Relaxed structures from a DFT study of AlP (F-43m) with Te on 3.12% of the P sites (7.6×10²⁰ cm⁻³); periodic array of neutral dopants, at the undoped r2SCAN lattice

They can include metastable forms, forms that only their symmetry keeps from distorting, and reference structures, such as a clean host or a free molecule. Many lattices were held, and may come from another functional.

A doped cell (32 Al, 31 P and 1 Te atoms), relaxed in r2SCAN on the undoped crystal's lattice:
64
Lattice="10.9567 0 0 0 10.9567 0 0 0 10.9567" pbc="T T T"
Al 0.001 0 0.013
Al 2.744 2.744 0.013
Al 8.205 2.749 0.014
Al 5.481 5.481 0
Al 10.952 5.496 0.015
Al 2.75 8.205 0.014
Al 8.22 8.22 -0.001
Al 5.497 10.951 0.015
P 1.372 1.372 1.368
P 6.851 1.372 1.368
P 4.114 4.114 1.369
P 9.587 4.114 1.368
P 6.851 6.85 1.369
P 1.372 6.85 1.368
P 4.114 9.587 1.368
P 9.587 9.587 1.368
Al 2.743 0 2.723
Al 0 2.743 2.723
Al 5.496 2.749 2.723
Al 2.749 5.496 2.723
Al 8.22 5.48 2.738
Al 5.481 8.219 2.738
Al 10.952 8.204 2.722
Al 8.204 10.951 2.722
P 4.143 1.358 4.076
P 9.557 1.386 4.076
P 1.358 4.142 4.076
P 6.85 4.113 4.105
P 4.114 6.85 4.105
P 9.587 6.85 4.105
P 1.386 9.557 4.076
P 6.85 9.587 4.105
Al 2.904 2.903 5.315
Al 10.797 10.797 5.315
Al 5.495 0 5.475
Al 8.205 2.744 5.475
Al 0 5.495 5.475
Al 5.496 5.496 5.47
Al 2.744 8.205 5.475
Al 8.204 8.204 5.469
Te 1.372 1.372 6.846
P 6.85 1.372 6.846
P 9.558 4.143 6.833
P 1.372 6.85 6.846
P 6.851 6.85 6.847
P 4.143 9.557 6.833
P 4.143 4.143 6.861
P 9.558 9.557 6.861
Al 8.205 0 8.218
Al 5.496 2.743 8.219
Al 2.744 5.495 8.219
Al 8.204 5.496 8.224
Al 0 8.205 8.218
Al 5.497 8.204 8.224
Al 10.797 2.903 8.378
Al 2.904 10.797 8.378
P 4.143 1.385 9.618
P 9.558 1.358 9.617
P 1.386 4.143 9.618
P 6.85 4.114 9.589
P 4.114 6.85 9.589
P 9.587 6.85 9.589
P 1.358 9.558 9.617
P 6.851 9.587 9.589
